{"compound": "orthorhombic CoMnSi", "method": "r²SCAN", "maximum distance from Si to its first-shell neighbors [Å]": 2.563}
{"compound": "trigonal MoS2SnTe2", "space_group": "No. 164", "system": "with the lattice vectors of ZrSnS2Te2", "method": "r²SCAN+rVV10", "average nearest-neighbor distance [Å]": 2.723, "average distance from the Mo site to its 6 nearest neighbors [Å]": 2.537}
{"compound": "tetragonal In8P7Sb", "space_group": "No. 115", "method": "HSE06", "theoretical minimum direct band gap [eV]": 1.028, "directionally averaged hole effective mass (harmonic mean) [m_0]": 0.169}
{"compound": "r-BN", "space_group": "R3m", "system": "at 6 GPa", "method": "BEEF-vdW", "volume per atom [Å^3/atom]": 8.2, "expt.": "BN (F-43m) at ambient pressure: volume 5.91 Å³/atom (diffraction)"}
{"compound": "cubic Cl6CrCs2Pb", "space_group": "No. 225", "system": "non-spin-polarized", "method": "r²SCAN", "density of states within about 0.4 eV of the Fermi energy [states/eV per atom]": 0.830, "energy referenced to the state obtained from a ferromagnetic (FM) initial guess [meV per Cr atom]": 2967}
{"compound": "hexagonal Cu15Ni", "space_group": "No. 187", "method": "SevenNet-0 (machine-learned potential)", "bulk modulus B [GPa]": 142}
{"compound": "tetragonal cadmium orthogermanate (Cd2GeO4)", "space_group": "No. 139", "method": "LAK", "remark": "doubtful", "directionally averaged hole effective mass (harmonic mean) [m_0]": 1.663}
{"compound": "tetragonal Co2Ge2U", "space_group": "No. 139", "system": "+2.4% isotropic strain within the (001) plane", "method": "LDA", "theoretical E_gap [eV]": 0.00, "expt.": "unstrained Co2Ge2U (LT, ThCr2Si2 type, I4/mmm): band gap 0 eV (a metal, no gap)"}
{"compound": "Rb2K2CdBi2", "space_group": "R-3m", "system": "+2% biaxial strain in the (10-10) plane, other dimensions held", "method": "HSE06", "theoretical E_gap [eV]": 0.74}
{"compound": "Ba3Sr3Pb2SiGe3", "space_group": "C2", "method": "PBEsol", "bulk modulus B [GPa]": 34}
{"compound": "Hf3TaSiGe", "space_group": "Ama2", "method": "PET-OMat-S (machine-learned potential)", "polycrystalline transverse sound velocity [km s⁻¹]": 2.829, "Debye temperature from elastic constants [K]": 353.5}
{"compound": "trigonal Mg6PtRh2", "space_group": "No. 164", "system": "+1% isotropic strain within the (0001) plane", "method": "SCAN", "density of states within about 0.2 eV of the Fermi energy [states/eV per atom]": 0.276}
{"compound": "tetragonal carbon diselenide (CSe2)", "space_group": "No. 136", "system": "at 1.5 GPa", "method": "rev-vdW-DF2", "volume per atom [Å^3/atom]": 25.6}
{"compound": "trigonal Au2LiP2Yb", "space_group": "No. 164", "method": "PBEsol", "remark": "doubtful: two programs disagree under PBEsol", "density of states within about 0.2 eV of the Fermi energy [states/eV per atom]": 1.158}
{"compound": "monoclinic Al2BiIn8P8Sb", "space_group": "No. 6", "system": "+1% isotropic strain within the (010) plane", "method": "r²SCAN", "a-axis length [Å]": 7.383, "unit-cell parameter b [Å]": 4.209, "lattice parameter c [Å]": 17.53, "density ρ [g/cm3]": 4.774, "average nearest-neighbor distance [Å]": 2.540, "shortest center-to-vertex distance in the Bi coordination polyhedron [Å]": 2.670}
{"compound": "monoclinic Hf3PtS2Se6", "space_group": "No. 10", "method": "rev-vdW-DF2", "ΔH_f [eV/atom]": -1.10}
{"compound": "C28H22O2S4", "space_group": "P21/c", "system": "at 1.5 GPa", "method": "r²SCAN+D3(BJ)", "volume per atom [Å^3/atom]": 9.6, "expt.": "C28H22O2S4 (P21/c) at ambient pressure: volume 10.96 Å³/atom (173 K, diffraction)"}
{"compound": "rhombohedral HgMgPt3Si", "space_group": "No. 160", "method": "HSE06", "ΔH_f [eV/atom]": -0.69}
{"compound": "β-plutonium sesquioxide", "system": "uniaxially strained by +3.6% along [11-20]", "method": "r²SCAN", "volume per atom [Å^3/atom]": 14.8, "expt.": "unstrained Pu2O3 (P-3m1): volume 15.21 Å³/atom (diffraction)"}
{"compound": "hexagonal FeHfSb", "space_group": "No. 186", "method": "AM05+SOC", "density of states within about 0.2 eV of the Fermi energy [states/eV per atom]": 0.729, "highest spin moment of any atom [Bohr magnetons]": 0.953, "largest magnitude of the atomic orbital moment μ_L [Bohr magnetons]": 0.050}
{"compound": "orthorhombic zirconium trisulfide (ZrS3)", "space_group": "No. 63", "system": "at 1.5 GPa", "method": "LDA", "CBM effective mass [m_0]": 0.70}
{"compound": "chalcopyrite silver aluminum sulfide", "system": "under +1.5% shear between [110] and [001]", "method": "r²SCAN", "CBM effective mass [m_0]": 0.24}
{"compound": "trigonal Se7Sn5", "space_group": "No. 164", "method": "rev-vdW-DF2", "volume per atom [Å^3/atom]": 26.4}
{"compound": "orthorhombic As3NbO7", "space_group": "No. 20", "method": "MACE-MPA-0 (machine-learned potential)", "remark": "doubtful: it relaxed to a cell whose proportions differ from the given one's by over 8%", "volume per atom [Å^3/atom]": 14.6}